Task: estimate the r2SCAN result for InGa2AlSb2As2 (Cm).
Answer: average distance from the Sb site to its 4 nearest neighbors 2.688 Å

Q: What does HSE06 give for MgTiAu2Si2 (P-6m2) (on the lattice of MgScAu2Si2)?
A: The density of states N(E) averaged over approximately EF ± 0.2 eV is 0.237 states/eV per atom and the highest spin magnetic moment among all atomic sites is 0.075 Bohr magnetons.

Q: What does LDA give for PbSiO3 (Pm-3m) (remark: without LO-TO splitting)?
A: The top zone-centre optical mode is 575 cm^-1.

Task: estimate the PBEsol+D3(BJ) result for AgAlSe2 (P3m1) (+1.5% uniaxial strain along [1-100]).
Answer: cell volume per atom 20 Å³ per atom
When unstrained AgAlSe2 (I-42d) is measured, the volume is 23.83 Å³/atom (diffraction).

Task: estimate the r²SCAN+D3(BJ) result for LaAg5 (P6/mmm).
Answer: density of states N(E) averaged over approximately EF ± 0.2 eV 0.582 states/eV per atom

Task: estimate the LDA result for TiBiS2 (P-6m2) (remark: without LO-TO splitting).
Answer: top zone-centre optical mode 428 cm^-1

Task: estimate the PBEsol+D3(BJ) result for Rb3K3Hg3Te2Se (Imm2).
Answer: calculated band-gap energy 1.8 eV

Q: What does DSH give for CsIO3 (Pmn2_1)?
A: The calculated minimum vertical band gap is 5.086 eV and the optical transition energy (median) is 10.64 eV.
In the lab, CsIO3 (R3m) shows a band gap of 4.2 eV (powder).

Task: estimate the rSCAN result for CdZn3Te3Se (Pmm2) (remark: doubtful: it includes the strain energy of another functional's geometry).
Answer: energy relative to the composition-weighted average of CdZn3Se4 and CdZn3Te4 in their Pmm2 forms 20.40 meV per atom

Q: What does optB88-vdW give for TiMoNiAl (F-43m)?
A: The lowest optical-branch frequency at the BZ center (negative for an imaginary mode) is 171.8 cm^-1.

Q: What does PET-OMat-S (machine-learned potential) give for Ag2Cu3Zn (P4/mmm)?
A: The cell volume per atom is 14 Å³ per atom.

Task: estimate the r2SCAN result for Sc2AlGaN4 (C2/m) (+1.2% biaxial strain in the (001) plane).
Answer: εs 40

Q: What does AK13 give for Cd5S2SeTe2 (R3m)?
A: The hole effective mass mh* harmonically averaged over directions is 0.475 m₀.

Task: estimate the HSE06 result for Mg2PbSiSb4 (I-4) (+1.6% biaxial strain in the (001) plane).
Answer: calculated minimum vertical band gap 0.742 eV, E_strain 2.687 meV per atom and average of the two in-plane principal stresses (tension taken as positive) 0.808 GPa

Q: What does r2SCAN give for hcp Sc (P63/mmc)?
A: The elastic constant C33 is 96.84 GPa, the elastic constant C44 is 24.47 GPa, the maximum zone-centre vibrational frequency of the computational cell is 236.5 cm^-1, the Poisson's ratio νH in the Hill approximation is 0.284, the vL (polycrystal) is 5.556 km/s and the aggregate shear-wave velocity VS is 3.052 km/s.
In the lab, it shows a C33 of 107 GPa (single crystal), a C44 of 27.7 GPa (hcp, single crystal, 298 K), a Poisson's ratio of 0.268 (single crystal, Hill average of measured single-crystal constants), a longitudinal speed of sound of 5.57 km/s (polycrystal, transducer transit time) and a transverse speed of sound of 3.07 km/s.

Q: What does PET-MAD-S 1.6 (machine-learned potential) give for BeSiN2 (I-42d)?
A: The formation energy per atom is -1.4 eV/atom.